Task: estimate the SevenNet-0 (machine-learned potential) result for AuAg2Sn (space group P3m1).
Answer: shear modulus (Hill average) 6.24 GPa, Young's modulus (Hill average) 18.16 GPa, elastic constant C11 67.55 GPa, elastic constant C12 61.68 GPa, elastic constant C13 66.30 GPa and elastic constant C33 113.0 GPa

Q: What does PBEsol give for wurtzite SiGe (space group P63mc) (+2.4% biaxial strain in the (0001) plane)?
A: The shear modulus (Hill average) is 52.66 GPa, the Young's modulus (Hill average) is 125.2 GPa, the elastic constant C11 is 140.0 GPa, the elastic constant C12 is 30.20 GPa, the elastic constant C13 is 22.95 GPa and the elastic constant C33 is 173.4 GPa.

Q: What does PBEsol give for wurtzite InN (space group P63mc) (-0.8% biaxial strain in the (0001) plane)?
A: The shear modulus (Hill average) is 53.46 GPa, the Young's modulus (Hill average) is 142.4 GPa, the elastic constant C11 is 218.6 GPa, the elastic constant C12 is 112.5 GPa, the elastic constant C13 is 92.30 GPa and the elastic constant C33 is 237.6 GPa.
Measurements on InN (P63mc) find a C11 of 225 GPa (film, grazing-incidence inelastic x-ray scattering), a C13 of 108 GPa (film, grazing-incidence inelastic x-ray scattering) and a C33 of 265 GPa (film, grazing-incidence inelastic x-ray scattering). Measurements on unstrained InN (wurtzite, P63mc) find a C12 of 104 GPa (300 K).

Task: estimate the PBEsol result for Ge3Si (space group P-4m2).
Answer: shear modulus (Hill average) 53.31 GPa, Young's modulus (Hill average) 129.1 GPa, elastic constant C11 153.2 GPa, elastic constant C12 21.97 GPa and elastic constant C13 48.19 GPa

Task: estimate the PET-OMAD-S (machine-learned potential) result for CsK3I4 (space group Pm-3m).
Answer: shear modulus (Hill average) 4.95 GPa, Young's modulus (Hill average) 13.04 GPa, highest zone-centre vibration of the computed cell 95.34 cm⁻¹, energy of mixing from KI and CsI in the Fm-3m structure 21.30 meV/atom, Poisson's ratio (Hill average) 0.317 and longitudinal speed of sound in a polycrystal 2.350 km/s

Task: estimate the LAK result for TiSiO4 (space group F-43m).
Answer: shear modulus (Hill average) 33.53 GPa, Young's modulus (Hill average) 92.24 GPa, Poisson's ratio (Hill average) 0.376, longitudinal speed of sound in a polycrystal 9.486 km/s and transverse speed of sound in a polycrystal 4.234 km/s

Q: What does PBEsol give for trigonal ordered Mg₀.₅Zn₀.₅S₀.₅Se₀.₅ (space group P3m1) (biaxially strained by -1.5% in the (0001) plane)?
A: The shear modulus (Hill average) is 21.08 GPa, the Young's modulus (Hill average) is 57.05 GPa, the elastic constant C11 is 94.62 GPa, the elastic constant C12 is 50.96 GPa and the elastic constant C13 is 43.04 GPa.

Task: estimate the PBE result for villiaumite (NaF).
Answer: shear modulus (Hill average) 30.04 GPa, Young's modulus (Hill average) 73.95 GPa, elastic constant C11 93.19 GPa, elastic constant C12 22.07 GPa and elastic constant C44 26.84 GPa
In experiments on it, the shear modulus is 30.7 GPa, the Young's modulus is 76 GPa, the C11 is 97 GPa (295 K), the C12 is 24.3 GPa (villiaumite, single crystal, 298 K) and the C44 is 28.4 GPa (300 K, ultrasonic pulse-echo).

Q: What does PBE+D3(BJ) give for brucite MgH2O2 (space group P-3m1)?
A: The shear modulus (Hill average) is 43.34 GPa, the Young's modulus (Hill average) is 103.8 GPa, the elastic constant C11 is 166.2 GPa, the elastic constant C12 is 46.48 GPa and the elastic constant C13 is 14.52 GPa.
When it is measured, the shear modulus is 35.8 GPa (Brillouin elastic constants), the C11 is 156.7 GPa (brucite, trigonal, single crystal, 300 K, Brillouin scattering), the C12 is 44.4 GPa (brucite (CdI2-type, trigonal), single crystal, 300 K, Brillouin spectroscopy) and the C13 is 12 GPa (brucite, trigonal, single crystal, 300 K, Brillouin scattering).

Q: What does PET-OMAD-S (machine-learned potential) give for γ-TiAl?
A: The shear modulus (Hill average) is 61.78 GPa, the Young's modulus (Hill average) is 155.5 GPa, the highest zone-centre vibration of the computed cell is 327.9 cm⁻¹, the Poisson's ratio (Hill average) is 0.259, the longitudinal speed of sound in a polycrystal is 6.942 km/s and the transverse speed of sound in a polycrystal is 3.960 km/s.
In the lab, TiAl (γ, P4/mmm) shows a shear modulus of 75.7 GPa (298 K), a Young's modulus of 170 GPa (298 K, approximate) and a Poisson's ratio of 0.238.

Q: What does PBEsol give for rhombohedral ordered Cd₀.₅Zn₀.₅S (space group R3m)?
A: The shear modulus (Hill average) is 23.44 GPa, the Young's modulus (Hill average) is 63.13 GPa, the elastic constant C11 is 102.5 GPa, the elastic constant C12 is 49.61 GPa and the elastic constant C13 is 47.78 GPa.

Q: What does MACE-MPA-0 (machine-learned potential) give for trigonal HfNbCN (space group P3m1)?
A: The shear modulus (Hill average) is 154.7 GPa, the Young's modulus (Hill average) is 389.5 GPa, the elastic constant C11 is 521.9 GPa, the elastic constant C12 is 180.8 GPa, the elastic constant C13 is 136.8 GPa and the elastic constant C33 is 479.2 GPa.